compound & symmetry & system & observed & functional & remark & result \\
\hline
rhombohedral CdHg$_3$ZnS$_5$ & No. 160 & - & - & GGA-PBEsol & - & volume 23.9 Å³/atom \\
rhombohedral HfSi$_5$C$_6$ & No. 146 & - & - & MS1 & - & volume 11.2 Å³/atom \\
monoclinic YScC & No. 10 & - & - & GGA-PBEsol & - & energy of formation -0.40 eV/atom \\
tetragonal Na$_2$CsNbO$_4$ & No. 121 & - & - & GGA-PBEsol & - & volume 17.7 Å³/atom \\
orthorhombic Ga$_3$AlAs$_2$Bi$_2$ & No. 35 & - & - & GGA-PBEsol & - & lowest optical phonon at the zone centre (negative if imaginary) 39.47 cm⁻¹; mean lattice thermal conductivity at 300 K 9.678 W/(m K); mean lattice thermal conductivity at 300 K with a single isotope of each element 9.738 W/(m K) \\
rhombohedral Pb$_3$SnSe$_3$Te & No. 160 & - & - & MACE-MPA-0 (machine-learned potential) & - & energy of formation -0.50 eV/atom \\
rhombohedral magnesium oxide & No. 160 & on the lattice of ZnO & - & r²SCAN & - & mean distance to the nearest neighbour 1.968 Å; mean distance from the Mg site to its 4 nearest neighbours 1.972 Å \\
Cu2HgBrCl2I & P1 & - & - & B1WC & - & computed band gap 1.64 eV \\
zinc silicate-III & - & +3% shear strain between [001] and [010] & - & r²SCAN & without LO-TO splitting & top optical phonon 1026 cm-1 \\
rhombohedral HgZnSSe & No. 160 & - & - & GGA-PBEsol & - & computed band gap 0.17 eV \\
zinc-blende cadmium telluride & No. 216 & +3.38% shear strain between [001] and [110] & unstrained CdTe (F-43m): band gap 1.5 eV (bulk) & LDA & - & computed smallest direct gap 0.368 eV \\
monoclinic Hf$_5$Se & No. 12 & on the lattice of Hf5Te & - & r²SCAN & - & density of states within about 0.2 eV of the Fermi level 0.843 states/eV per atom \\
orthorhombic zirconium dioxide & No. 29 & +0.5% biaxial strain in the (010) plane & unstrained ZrO2 (monoclinic, P21/c): smallest direct gap 5.3 eV (electron energy loss spectroscopy) & rVV10 & - & computed smallest direct gap 3.979 eV \\
Nb2C & Pnnm & - & Nb2C (phase not stated): density 7.8 g/cm³ & r²SCAN & - & density 7.819 g/cm³; mean distance to the nearest neighbour 2.171 Å; lattice constant a 4.939 Å; lattice constant b 5.528 Å; lattice constant c 3.078 Å; shortest distance from Nb to another atom 2.171 Å \\
monoclinic CaInAlCl$_4$F$_2$ & No. 5 & - & - & HSE & - & energy of formation -2.31 eV/atom \\
Ta2AlCo5 & C222 & +2.4% uniaxial strain along [100], other dimensions held & - & LDA & - & density of states within about 0.2 eV of the Fermi level 1.025 states/eV per atom; spin polarisation near the Fermi level -27.32 %; largest spin moment on one atom 0.887 μB \\